formula; space group; case; functional; remark; result; measured
ordered Hf0.375Zr0.375Ti0.25N; Cm, #8; neutral N vacancy defect (next to 2 Ti and 4 Zr), 48-atom supercell; GGA-PBEsol; -; density of states within about 0.4 eV of the Fermi level 0.367 states/eV per atom; -
Ba3W2O9; R-3c; Ir substituting for W, 1 in 4; HSE06; doubtful; theoretical widest gap near the Fermi level 2.537 eV; -
Zr6ScHfSb4P4; Cm, #8; -; PET-OMAD-S (machine-learned potential); -; "shear modulus (Hill average) 67.24 GPa; Young's modulus (Hill average) 168.4 GPa; highest zone-centre vibration of the computed cell 379.9 cm⁻¹; energy of mixing from HfZr3Sb2P2 and ScZr3Sb2P2 in the P3m1 structure -3.143 meV/atom; Poisson's ratio (Hill average) 0.252; longitudinal speed of sound in a polycrystal 5.391 km/s"; -
ordered Ta2.5Nb1.5CN; P3m1, #156; vanadium substituting for Nb (site 1 of 3), 1 in every 12 substituted; HSE06; -; density of states within about 0.4 eV of the Fermi level 0.330 states/eV per atom; -
NpLi2Na2O5; Cm, #8; (010) slab, slab thickness = 9.0 Å; PBEsol+U; -; largest spin moment on one atom 1.018 μB; -
SnRhMg2; P6_3/mmc, #194; -; GGA-PBEsol; doubtful; density of states within about 0.4 eV of the Fermi level 0.378 states/eV per atom; -
CaAg2; Imma; neutral Ag vacancy, 24-atom cell; TASK; -; density of states within about 0.4 eV of the Fermi level 0.362 states/eV per atom; -
L10 NiMn; P4/mmm; -; PET-OMat-S (machine-learned potential); -; volume 12.4 Å³ per atom; volume 11.89 Å³/atom (diffraction)
VO; -; (11-20) film, about 9 Å thick, with S for the outermost O; GGA-PBEsol; -; theoretical band gap 0.00 eV; -
AlRuZr4C2; P-6m2, #187; (11-20) slab, slab thickness = 4.9 Å; LDA; -; theoretical band gap 0.00 eV; -
BiCuRb5Sb; R3m, #160; -; WC; doubtful: it includes the strain energy of another functional's geometry; energy of mixing from Rb5CuSb2 and Rb5CuBi2 in the R-3m structure 0.580 meV/atom; -
CuRu4Zr5; P4/mmm, #123; (101) slab, slab thickness = 12.6 Å; GGA-PBEsol; -; work function 3.83 eV; -
NiZrSi2; Cmcm, #63; (001) slab, slab thickness = 9.6 Å; GGA-PBEsol; -; work function 4.53 eV; -
TiNi5Cu2; I4/mmm; -; HSE06; -; theoretical band gap 0.00 eV; -
W3TaSe6Te2; P-6m2, #187; Fe substituting for W (next to 3 Se and 3 Te), 1 in every 9 substituted; PET-OMat-S (machine-learned potential); doubtful: it includes the strain energy of another functional's geometry; substitution energy 1.11 eV; -
Sr2TaNbO6; Fm-3m; -; GGA-PBEsol; -; formation energy -2.95 eV per atom; -